Simulation summary

| Formula | Symmetry | Case | Functional | Result | lab value |
|---|---|---|---|---|---|
| Na2VCl4 | Cmmm | - | r2SCAN+U | calculated density 2.36 g/cc; decomposition energy (negative if stable) 2 meV per atom | - |
| monoclinic O5 V2 | C2/m | - | r2SCAN+U | calculated density 3.38 g/cc; decomposition energy (negative if stable) 8 meV per atom | O5 V2 (Pmmn): density = 3.34 g/cm³ |
| monoclinic Cu1 F4 Fe1 | P21/c | - | r2SCAN+U | volume per atom 10.9 Å3/atom | - |
| RbLa2I5 | I4/mcm | - | HSE06+D3 | computed Eg 0.79 eV | - |
| Y3InB | Pm-3m | (310) surface | r2SCAN | surface energy γ 1.22 J m-2 | - |
| Tl3Bi2Mn2F13 | P1 | - | r2SCAN | computed lowest direct bandgap 2.26 eV | - |
| BaLaAgTe3 | Cmcm | - | r2SCAN+rVV10 | K0 37 GPa | - |
| monoclinic ordered W0.5Mo0.5O3 | Pc | - | r2SCAN | computed Eg 2.33 eV | - |
| CuAlTe2 | I-42d | - | HSE06 with spin-orbit coupling | difference between the direct and fundamental band gaps (HSE06+SOC) 0.00 eV; HSE06 energy gap without minus with spin-orbit interaction 0.22 eV | - |
| tetragonal Cs1 O4 Pu1 | P4/mbm | - | r2SCAN | formation enthalpy -2.40 eV atom⁻¹ | - |
| KFe3O5 | R32 | - | PBEsol, on the structure from r2SCAN+U | optical dielectric constant ε∞ (PBEsol) 14.09 | - |
| hexagonal Pt2 Rb1 S2 | P-6m2 | - | HSEsol | volume per atom 25.0 Å3/atom | - |
| KHCO3 | P21/c | - | r2SCAN+rVV10 | net magnetization 0.00 μ_B/atom | - |
| hexagonal Gd1 Ni5 | P6/mmm | - | r2SCAN | K0 163 GPa | - |
| tetragonal Br4 Cu3 H12 N4 | I4/m | - | HSE06 | formation enthalpy -0.49 eV atom⁻¹ | - |
| tetragonal Be1 Cl4 I1 Na3 | P4/nmm | - | PBE | net magnetization 0.00 μ_B/atom | - |
| monoclinic Ba5 Hf5 Lu2 O18 | P21 | - | HSE06 | volume per atom 14.3 Å3/atom | - |
| monoclinic Cl4 Hg1 N2 Ti2 | P21/c | - | r2SCAN+rVV10 | formation enthalpy -1.52 eV atom⁻¹ | - |
| W2FeNiB2 | Pmn21 | no spin | r2SCAN | volume per atom 10.2 Å3/atom | - |
| cubic perovskite SrGeO3 | - | - | r2SCAN+rVV10 | computed lowest direct bandgap 1.81 eV | smallest direct gap = 3.5 eV (cubic perovskite) |
| orthorhombic Lu1 Pa1 Rh2 | Amm2 | - | r2SCAN | net magnetization 0.00 μ_B/atom | - |
| triclinic Ir2 Na9 O9 | P-1 | - | r2SCAN | formation enthalpy -1.33 eV atom⁻¹ | - |
| tetragonal Fe1 La1 O4 Sr1 | I4mm | - | r2SCAN+U+rVV10 | formation enthalpy -2.93 eV atom⁻¹ | - |
| K2CoO3 | Cmcm | - | r2SCAN+U+rVV10 | computed lowest direct bandgap 1.87 eV | - |